Simulation summary

Task: estimate the HSE result for AgI4Rb2Tl (#10) (constrained to the Rb2KTlI4 lattice).
Answer: calculated smallest direct gap 3.850 eV

Task: estimate the OFR2 result for BaPdO3 (C2/m) (remark: doubtful).
Answer: electron effective mass 1.08 electron masses

Q: What does r²SCAN give for I5In2Rb3 (#12) (remark: doubtful)?
A: The hole mass (harmonic mean over directions) is 2.121 m_e.

Task: estimate the HSE result for CGaNZr (#160).
Answer: calculated band gap 1.67 eV

Task: estimate the rSCAN result for PdV2 (#129).
Answer: density of states within about 0.2 eV of the Fermi level 0.880 states/eV per atom

Task: estimate the HSE result for Al2B2N5Sc (#44) (constrained to the GaAl2B2N5 lattice) (remark: without LO-TO splitting).
Answer: highest zone-center phonon 1013 cm⁻¹

Q: What does LDA give for Br6GeScTl (#149)?
A: The hole mass (harmonic mean over directions) is 1.743 m_e.

Task: estimate the r²SCAN result for AuO2Sc (#166).
Answer: electron effective mass 0.63 electron masses

Task: estimate the MACE-MPA-0 (machine-learned potential) result for BaLaZn4 (#191).
Answer: elastic constant C44 18.30 GPa, Poisson's ratio (Hill average) 0.279, longitudinal speed of sound in a polycrystal 3.349 km/s, transverse speed of sound in a polycrystal 1.854 km/s and elastic Debye temperature 206.8 K

Task: estimate the GGA-PBEsol result for CoCuIn2 (#123) (remark: not the ground state).
Answer: density of states within about 0.2 eV of the Fermi level 0.397 states/eV per atom, mean Fermi velocity 5.704 10⁵ m/s, spin polarisation near the Fermi level -16.21 %, shear modulus (Hill average) 40.70 GPa, Young's modulus (Hill average) 109.9 GPa and elastic constant C11 156.9 GPa

Task: estimate the GGA-PBEsol result for Ba2LaO6Ta (#12) ((001) plane strained biaxially by -1%).
Answer: lowest optical phonon at the zone centre (negative if imaginary) 75.76 cm⁻¹, mean electronic relative permittivity 4.748 and long-wavelength refractive index (mean over directions) 2.179

Q: What does PET-OMat-S (machine-learned potential) give for Au2SnInSb (P3m1)?
A: The volume is 25.2 Å³ per atom.

Q: What does r²SCAN give for wurtzite ZnSe (P63mc)?
A: The volume is 22.8 Å³ per atom.
Experiment gives it a volume of 22.39 Å³/atom (diffraction).

Q: What does LDA give for S6Sn2Ti (#162) (remark: doubtful)?
A: The density of states within about 0.2 eV of the Fermi level is 0.151 states/eV per atom.

Task: estimate the rev-vdW-DF2 result for SrCaMg4P2As2 (Cm).
Answer: volume 23.2 Å³ per atom

Q: What does r²SCAN give for B2PSb (#160) ((11-20) plane strained biaxially by +3%)?
A: The energy relative to the unstrained cell is 25.66 meV/atom and the mean in-plane stress, positive in tension is 8.828 GPa.